According to PBEsol, Ta2Co (space group I4/mcm) has an e-ph resistivity at room temperature (I ∥ ab) of 38.45 uOhm cm, a c-axis resistivity due to electron-phonon scattering at room temperature of 38.77 uOhm cm, an EPC constant λ of 0.442 and an electronic MFP λe (T = 300 K) of 3.485 nm. At the PBEsol level, Rh4TiAl5 (space group P4/mmm) (on the lattice of Rh4CuAl5) shows an e-ph resistivity at room temperature (I ∥ ab) of 13.05 uOhm cm, a c-axis resistivity due to electron-phonon scattering at room temperature of 20.48 uOhm cm, an EPC constant λ of 0.177 and an electronic MFP λe (T = 300 K) of 19.19 nm. According to PBEsol, Lu3Zn2Ga (space group P4/mmm) (on the lattice of Y3Zn2Ga) has an e-ph resistivity at room temperature (I ∥ ab) of 34.19 uOhm cm, a c-axis resistivity due to electron-phonon scattering at room temperature of 37.06 uOhm cm, an EPC constant λ of 0.441 and an electronic MFP λe (T = 300 K) of 4.404 nm. At the r2SCAN level, CuTiSn (space group P63mc) shows an e-ph resistivity at room temperature (I ∥ ab) of 110.7 uOhm cm, a c-axis resistivity due to electron-phonon scattering at room temperature of 20.79 uOhm cm, an EPC constant λ of 0.251 and an electronic MFP λe (T = 300 K) of 5.776 nm. At the r2SCAN level, Ca2PtNi3 (space group R-3m) shows an e-ph resistivity at room temperature (I ∥ ab) of 24.54 uOhm cm, a c-axis resistivity due to electron-phonon scattering at room temperature of 21.37 uOhm cm, an EPC constant λ of 0.284 and an electronic MFP λe (T = 300 K) of 5.949 nm. At the PBEsol level, Hf2Zr2N3 (space group I4/mmm) (on the lattice of Hf2Nb2N3) shows an e-ph resistivity at room temperature (I ∥ ab) of 29.23 uOhm cm, a c-axis resistivity due to electron-phonon scattering at room temperature of 24.51 uOhm cm, an EPC constant λ of 0.556 and an electronic MFP λe (T = 300 K) of 5.468 nm. At the r2SCAN level, PtZn3 (space group P-6m2) shows an e-ph resistivity at room temperature (I ∥ ab) of 10.13 uOhm cm, a c-axis resistivity due to electron-phonon scattering at room temperature of 7.580 uOhm cm, an EPC constant λ of 0.396 and an electronic MFP λe (T = 300 K) of 11.34 nm. According to r2SCAN, AuNi5Sn2 (space group I4/mmm) has an e-ph resistivity at room temperature (I ∥ ab) of 19.89 uOhm cm, a c-axis resistivity due to electron-phonon scattering at room temperature of 30.61 uOhm cm, an EPC constant λ of 0.202 and an electronic MFP λe (T = 300 K) of 8.181 nm. According to r2SCAN, Sr2CaCu (space group P4mm) (on the lattice of Sr2CaAu) has an e-ph resistivity at room temperature (I ∥ ab) of 24.90 uOhm cm, a c-axis resistivity due to electron-phonon scattering at room temperature of 18.13 uOhm cm, an EPC constant λ of 0.244 and an electronic MFP λe (T = 300 K) of 11.49 nm. At the PBEsol level, HfTiCN (space group R3m) (on the lattice of VTiCN) shows an e-ph resistivity at room temperature (I ∥ ab) of 7.042 uOhm cm, a c-axis resistivity due to electron-phonon scattering at room temperature of 6.489 uOhm cm, an EPC constant λ of 0.368 and an electronic MFP λe (T = 300 K) of 13.36 nm. At the r2SCAN level, Ta3MoGe2C2 (space group P3m1) shows an e-ph resistivity at room temperature (I ∥ ab) of 33.14 uOhm cm, a c-axis resistivity due to electron-phonon scattering at room temperature of 34.57 uOhm cm, an EPC constant λ of 0.576 and an electronic MFP λe (T = 300 K) of 4.885 nm. At the PBEsol level, TiTaNb (space group I4mm) (remark: doubtful) shows an e-ph resistivity at room temperature (I ∥ ab) of 65.61 uOhm cm, a c-axis resistivity due to electron-phonon scattering at room temperature of 113.0 uOhm cm, an EPC constant λ of 2.705 and an electronic MFP λe (T = 300 K) of 0.764 nm. In the lab, TiTaNb (alloy, Im-3m) shows an electron–phonon coupling constant of 0.91 (by McMillan's formula, from measured Tc and Debye temperature). According to r2SCAN, W2MoAl (space group P42/mmc) has an e-ph resistivity at room temperature (I ∥ ab) of 23.12 uOhm cm, a c-axis resistivity due to electron-phonon scattering at room temperature of 17.64 uOhm cm, an EPC constant λ of 0.380 and an electronic MFP λe (T = 300 K) of 6.715 nm. According to PBEsol, γ-Nb4N3 (space group I4/mmm) has an e-ph resistivity at room temperature (I ∥ ab) of 27.56 uOhm cm, a c-axis resistivity due to electron-phonon scattering at room temperature of 27.26 uOhm cm, an EPC constant λ of 0.718 and an electronic MFP λe (T = 300 K) of 3.856 nm. When NbN0.75 (alloy) is measured, the resistivity is 109 μΩ cm (300 K). At the PBEsol level, Rh3Al (space group P63/mmc) (on the lattice of Rh3In) shows an e-ph resistivity at room temperature (I ∥ ab) of 49.32 uOhm cm, a c-axis resistivity due to electron-phonon scattering at room temperature of 53.60 uOhm cm, an EPC constant λ of 0.532 and an electronic MFP λe (T = 300 K) of 3.257 nm. At the r2SCAN level, Hf2IrAl3 (space group R-3m) shows an e-ph resistivity at room temperature (I ∥ ab) of 27.98 uOhm cm, a c-axis resistivity due to electron-phonon scattering at room temperature of 19.25 uOhm cm, an EPC constant λ of 0.371 and an electronic MFP λe (T = 300 K) of 6.888 nm. At the PBEsol level, ZrWGe (space group P-62m) (remark: doubtful) shows an e-ph resistivity at room temperature (I ∥ ab) of 273.4 uOhm cm, a c-axis resistivity due to electron-phonon scattering at room temperature of 97.34 uOhm cm, an EPC constant λ of 1.353 and an electronic MFP λe (T = 300 K) of 1.014 nm. At the PBEsol level, LaIrGaN (space group P4/nmm) (on the lattice of LaPtGaN) shows an e-ph resistivity at room temperature (I ∥ ab) of 44.37 uOhm cm, a c-axis resistivity due to electron-phonon scattering at room temperature of 152.8 uOhm cm, an EPC constant λ of 0.694 and an electronic MFP λe (T = 300 K) of 3.664 nm. According to PBEsol, AgLaSn (space group P4/nmm) has an e-ph resistivity at room temperature (I ∥ ab) of 46.86 uOhm cm, a c-axis resistivity due to electron-phonon scattering at room temperature of 103.0 uOhm cm, an EPC constant λ of 0.226 and an electronic MFP λe (T = 300 K) of 6.683 nm. At the r2SCAN level, Zn4RhNi (space group I4/mmm) shows an e-ph resistivity at room temperature (I ∥ ab) of 6.911 uOhm cm, a c-axis resistivity due to electron-phonon scattering at room temperature of 14.42 uOhm cm, an EPC constant λ of 0.295 and an electronic MFP λe (T = 300 K) of 14.09 nm. At the PBEsol level, Y2MgAl (space group P4/mmm) (on the lattice of Y2ZnAl) shows an e-ph resistivity at room temperature (I ∥ ab) of 60.48 uOhm cm, a c-axis resistivity due to electron-phonon scattering at room temperature of 45.43 uOhm cm, an EPC constant λ of 0.378 and an electronic MFP λe (T = 300 K) of 4.425 nm. According to r2SCAN, TaNb2Pd3 (space group P4/mmm) has an e-ph resistivity at room temperature (I ∥ ab) of 16.99 uOhm cm, a c-axis resistivity due to electron-phonon scattering at room temperature of 15.46 uOhm cm, an EPC constant λ of 0.557 and an electronic MFP λe (T = 300 K) of 4.976 nm. According to r2SCAN, TaW3 (space group P4/mmm) has an e-ph resistivity at room temperature (I ∥ ab) of 4.087 uOhm cm, a c-axis resistivity due to electron-phonon scattering at room temperature of 4.107 uOhm cm, an EPC constant λ of 0.176 and an electronic MFP λe (T = 300 K) of 26.53 nm. According to r2SCAN, Zn2Ag2Al (space group I4/mmm) has an e-ph resistivity at room temperature (I ∥ ab) of 5.098 uOhm cm, a c-axis resistivity due to electron-phonon scattering at room temperature of 6.628 uOhm cm, an EPC constant λ of 0.388 and an electronic MFP λe (T = 300 K) of 17.05 nm.